DFT results

MnAs [No. 62] / GGA-PBEsol / energy of formation -0.33 eV/atom; vs experimental value: MnAs (P63/mmc): formation enthalpy -56.9 kJ/mol
LaAuCdAs2 [No. 156] / rSCAN (remark: doubtful: it includes the strain energy of another functional's geometry) / energy of formation -0.82 eV/atom